Simulation summary

Crystal	Symmetry	Case	Theory	Volume [Å^3/atom]	lab value
Co2NbOsO7 (cobalt niobium osmium oxide)	Cc	-	PBE+U	13.2	-
Ni3CuAl4 intermetallic	P4/mmm	+3% uniaxial deformation along [001]	EAM (force field)	13.5	-
NaSb (sodium antimonide)	Fm-3m	-	PBEsol	29.1	NaSb (P21/c): volume 29.80 Å³/atom (diffraction)
ZB gallium arsenide	-	-	bond-order (force field)	22.7	volume 22.59 Å³/atom (diffraction)